Computed values

We ran evGW@r2SCAN on TeAsI [P21/m] (biaxially strained by -1.2% in the (100) plane) and found that its computed Eg is 1.41 eV.
We ran HSEsol on ordered FeCoPd2As1.5P0.5 [Fmm2] and found that its computed Eg is 0.00 eV.
We ran r2SCAN-L on InGaMgO4 [R3m] and found that its computed Eg is 2.41 eV.
When Ga7N3As3Sb [Imm2] (+1% uniaxial strain along [100]) is calculated with r2SCAN meta-GGA, the computed Eg is 0.00 eV.
When KOsAlH6 [P312] is calculated with GW (G₀W₀@r2SCAN), the computed Eg is 4.00 eV.
When Cd7ZnSeTe7 [R3m] is calculated with HSE06 hybrid DFT, the computed Eg is 1.24 eV.
We ran DSH on ordered Rb1.5Cs0.5AgBi [Pm] and found that its computed Eg is 1.48 eV.
When Al2Ge2O7 [C2/c] is calculated with HSE06 hybrid DFT, the computed Eg is 5.62 eV.
When MnCo [Pm-3m] (ε_[001] = +1.5%, uniaxial) is calculated with PBEsol+DMFT, the computed Eg is 0.00 eV.
We ran optB88-vdW on CuCdHgGaSe4 [I-4] and found that its computed Eg is 0.00 eV.
We ran revTPSS on Fe2CoPt2Ni3 [Pmmm] (pressure: 8 GPa) and found that its computed Eg is 0.00 eV.
When Y2AuPd3 [P4mm] (ε_[100] = +1.5%, uniaxial) is calculated with DFT (PBEsol), the computed Eg is 0.00 eV.
When AuNiS2 [P63/mmc] is calculated with optPBE-vdW, the computed Eg is 0.00 eV.
When Hf2TiCrN4 [P2/m] is calculated with DFT (PBEsol), the computed Eg is 0.00 eV.
We ran r2SCAN meta-GGA on Mg8SSe7 [P3m1] and found that its computed Eg is 3.40 eV.
When InGa2Sc3N6 [Amm2] (biaxially strained by -2% in the (001) plane) is calculated with HSE06 hybrid DFT, the computed Eg is 1.51 eV.
When IrPd2AgO6 [R3] (in the IrNi2AgO6 lattice) is calculated with vdW-DF-cx, the computed Eg is 0.00 eV.
Experiment gives unstrained LaBi2O4Cl (P21/c) a band gap of 2.79 eV (powder, optical absorption edge). When LaBi2O4Cl [P4/mmm] (+1% biaxial strain in the (001) plane, other dimensions held) is calculated with HISS, the computed Eg is 2.56 eV.
We ran HSE06 hybrid DFT on Pb2TiO4 [I4/mmm] and found that its computed Eg is 2.50 eV.
We ran Hartree-Fock on ordered Cd0.125Hg0.375Zn0.5Se [P3m1] and found that its computed Eg is 6.47 eV.
We ran r2SCAN+rVV10 on Pt2HgSn4 [R-3m] and found that its computed Eg is 0.00 eV.
We ran HSE06 hybrid DFT on Na3SbO4 (sodium orthoantimonate) [P-43n] and found that its computed Eg is 4.11 eV.
When ordered Co2Si0.5Ge0.5 [Pmn21] is calculated with r2SCAN meta-GGA, the computed Eg is 0.00 eV.
When AgSbSeS [R3m] is calculated with HSE06 hybrid DFT, the computed Eg is 0.49 eV.